First-principles data

| Crystal | Symmetry | System | Theory | Result | lab value |
|---|---|---|---|---|---|
| zirconium vanadium carbide (ZrVC₂) | P4/mmm | - | DFT (PBEsol) | bulk modulus B0 258 GPa | - |
| rock-salt lanthanum monosulphide | Fm-3m | (001)-plane biaxial strain: +2% | DFT (r2SCAN) | (ρλ)_ab 12.11 10⁻¹⁶ Ω m²; c-axis resistivity–mean free path product 10.92 10⁻¹⁶ Ω m²; strain energy Es 13.23 meV atom⁻¹; avg. in-plane stress (+ = tension) 3.901 GPa | - |
| yttrium monotelluride | P-6m2 | - | PET-OMAD-S (machine-learned potential) | polycrystalline shear modulus in the Voigt-Reuss-Hill approximation 41.68 GPa; aggregate Young's modulus Y (VRH) 102.7 GPa; C11 99.40 GPa; C12 29.60 GPa; C13 48.51 GPa; C33 140.7 GPa | - |
| D022 TaAl3 | I4/mmm | - | DFT (PBEsol) | near-Fermi-level density of states (DOS, window half-width ≈ 0.2 eV) 0.157 states/eV per atom; average Fermi velocity 3.497 10⁵ m/s; direction-averaged ωp 1.979 eV; in-plane Drude plasma frequency 1.930 eV; ħω_p,c 2.072 eV; mean ρ0 × λ over crystal directions 50.14 10⁻¹⁶ Ω m² | - |
| indium(II) telluride | Fm-3m | - | PW91 | near-Fermi-level density of states (DOS, window half-width ≈ 0.2 eV) 0.499 states/eV per atom; average Fermi velocity 9.318 10⁵ m/s | - |
| stishovite (silicon(IV) oxide) | - | uniaxially strained by +1% along [100] | non-SCC DFTB (tight binding) | strain energy Es 0.759 meV atom⁻¹; applied uniaxial stress (σ > 0 for tension) 3.314 GPa | - |
| calcium magnesium dioxide | P4/mmm | - | DFT (LDA) | calculated electronic band gap 3.24 eV | - |
| InN | Cmc21 | - | PET-OMAD-S (machine-learned potential) | polycrystalline shear modulus in the Voigt-Reuss-Hill approximation 48.51 GPa; aggregate Young's modulus Y (VRH) 129.3 GPa; C11 198.3 GPa; C12 102.5 GPa; C13 86.64 GPa; C33 214.1 GPa | - |
| H-phase AlTi₂C | - | +2% biaxial strain parallel to (0001), zero out-of-plane strain | DFT (PBEsol) | mean distance to the closest neighbouring atom 2.310 Å; smallest first-neighbour distance of titanium 2.113 Å; distance from Ti to its farthest first-shell neighbor 2.113 Å | - |
| Rh | Fm-3m | - | DFT (PBEsol) | near-Fermi-level density of states (DOS, window half-width ≈ 0.4 eV) 1.337 states/eV per atom; polycrystalline shear modulus in the Voigt-Reuss-Hill approximation 174.7 GPa; aggregate Young's modulus Y (VRH) 438.0 GPa; C11 471.1 GPa; C12 208.6 GPa; C44 211.6 GPa | shear modulus = 153 GPa, Young's modulus = 379 GPa (fcc), C11 = 413 GPa (fcc, 300 K), C12 = 193.5 GPa (single crystal, 300 K), C44 = 184 GPa (single crystal) |
| MgZnO2 | R-3m | - | DFT (PBEsol) | bulk modulus B0 173 GPa | - |
| intermetallic CaPt₅ | P6/mmm | - | DFT (PBEsol) | phonon resistivity ρph perpendicular to c at T = 300 K 19.42 uOhm cm; dimensionless electron–phonon coupling λel-ph 0.340; electronic MFP λe (T = 300 K) 7.914 nm | - |
| antifluorite Na2Se | Fm-3m | - | hybrid DFT (HSE06) | calculated electronic band gap 3.02 eV | - |
| indium monoiodide | Cmcm | pressurized to 3 GPa | DFT (PBEsol) | directionally averaged hole effective mass (harmonic mean) 0.115 m0; polycrystalline shear modulus in the Voigt-Reuss-Hill approximation 15.79 GPa; aggregate Young's modulus Y (VRH) 41.51 GPa; νH 0.314; longitudinal wave speed cL in a polycrystal 3.011 km s⁻¹ | - |
| zinc-blende BeS | F-43m | +0.8% uniaxial strain along [111] | hybrid DFT (HSE06) | calculated electronic band gap 4.12 eV | unstrained BeS (F-43m): band gap = 5.5 eV |
| CSi₇ | P3m1 | - | PET-OMAD-S (machine-learned potential) | polycrystalline shear modulus in the Voigt-Reuss-Hill approximation 56.28 GPa; aggregate Young's modulus Y (VRH) 142.0 GPa; C11 162.9 GPa; C12 59.79 GPa; C13 53.91 GPa; C33 245.0 GPa | - |